DFT-PBEsol run on ordered Mg0.75Zn0.25O in Pmm2 finished: calculated direct gap E_g,dir = 2.792 eV
PBE+D3 run on CeBaNaAsO6 in F-43m, -3% biaxial strain in the (001) plane finished: calculated direct gap E_g,dir = 1.977 eV
WC run on HfOS in P213 finished: calculated direct gap E_g,dir = 3.521 eV
HSE06@PBE run on Cs2ZnBr4 in Pnma, +1.5% uniaxial strain along [010] finished: calculated direct gap E_g,dir = 5.115 eV
HSE06@PBE run on YLaO3 in P3m1, -1.2% biaxial strain in the (0001) plane finished: calculated direct gap E_g,dir = 6.337 eV
GW (G₀W₀@PBE) run on AlB3N4 in P3m1 finished: calculated direct gap E_g,dir = 6.596 eV
GLLB-SC run on AlBP2 in R3m finished: calculated direct gap E_g,dir = 1.997 eV
PBE0@PBE run on Al5GaN6 in P31m finished: calculated direct gap E_g,dir = 5.591 eV
PBE0@PBE run on GaAl4P5 in Imm2 finished: calculated direct gap E_g,dir = 2.970 eV
DFT-r2SCAN run on Y2Sc3Al2InN8 in Pmm2, +3.6% shear strain between [100] and [010] finished: calculated direct gap E_g,dir = 1.028 eV
GW (G₀W₀@PBEsol) run on wurtzite SiGe in P63mc, -1% uniaxial strain along [1-100] finished: calculated direct gap E_g,dir = 0.951 eV
HSE06@PBE run on BiNaRb2F6 in P4/mmm finished: calculated direct gap E_g,dir = 4.480 eV
DFT (LDA) run on GeS2 in P42/nmc, -4.5% biaxial strain in the (001) plane finished: calculated direct gap E_g,dir = 1.391 eV
HSE06@PBE run on ordered Mg0.5Zn0.5O in R3m, -1.6% biaxial strain in the (0001) plane finished: calculated direct gap E_g,dir = 3.498 eV; vs experiment: Mg0.5Zn0.5O (alloy, P63mc): band gap 4.5 eV (film)
DFT (LDA) run on Ta2O5 in C2/m, -1.5% biaxial strain in the (001) plane, other dimensions held finished: calculated direct gap E_g,dir = 2.063 eV; vs experiment: unstrained Ta2O5 (Amm2): band gap 4.0 eV (powder, diffuse reflectance)
DFT (LDA) run on Ge3Si5 in P3m1, -1% biaxial strain in the (0001) plane finished: calculated direct gap E_g,dir = 0.729 eV
HSE06@PBE run on PtP2SnSe6 in C2, -1% uniaxial strain along [001] finished: calculated direct gap E_g,dir = 1.286 eV
PBE+D3(BJ) run on ZrPtS2Se2 in P3m1 (remark: doubtful: the gap is so narrow that the bands may be crossed or inverted) finished: calculated direct gap E_g,dir = 0.627 eV
HSE06@PBE run on InGaPAs in P3m1 finished: calculated direct gap E_g,dir = 1.016 eV
PBE0 run on ilmenite-type TiMgO3, at 6 GPa finished: calculated direct gap E_g,dir = 6.114 eV; vs experiment: TiMgO3 (R-3) at ambient pressure: band gap 3.7 eV (298 K)
GW (G₀W₀@PBE) run on Al2S3 in Cc finished: calculated direct gap E_g,dir = 4.446 eV; vs experiment: Al2S3 (α, P61): band gap 4.1 eV (300 K)
HSE06@PBE run on Al2InBP4 in P3m1, -0.75% uniaxial strain along [0001] finished: calculated direct gap E_g,dir = 0.919 eV
HSE06@PBE run on ordered Ge2.5Si0.5N4 in R-3m, +1% biaxial strain in the (0001) plane finished: calculated direct gap E_g,dir = 3.364 eV
DFT-r2SCAN run on Ca2SrF6 in I4/mmm finished: calculated direct gap E_g,dir = 7.919 eV
SCAN run on CuRbO in I4/mmm, started as I4/mmm finished: calculated direct gap E_g,dir = 1.574 eV
LAK run on Al2InP3 in I-4m2 finished: calculated direct gap E_g,dir = 2.511 eV
DFT-HSE06 run on InGaLa2O6 in R-3 finished: calculated direct gap E_g,dir = 5.393 eV
DFT-PBE run on CaSO4 in F-43m finished: calculated direct gap E_g,dir = 4.965 eV
DFT (LDA) run on thortveitite (Sc2Si2O7), +2% biaxial strain in the (001) plane finished: calculated direct gap E_g,dir = 4.321 eV
GW (G₀W₀@PBEsol) run on GaInY2O6 in P-6m2, at 6 GPa finished: calculated direct gap E_g,dir = 4.181 eV
DFT (LDA) run on PbGeSSe in Pmc21, -1% biaxial strain in the (010) plane finished: calculated direct gap E_g,dir = 0.912 eV
PBE0@PBE run on Li16Sb2N8O in R-3, at 6 GPa finished: calculated direct gap E_g,dir = 4.583 eV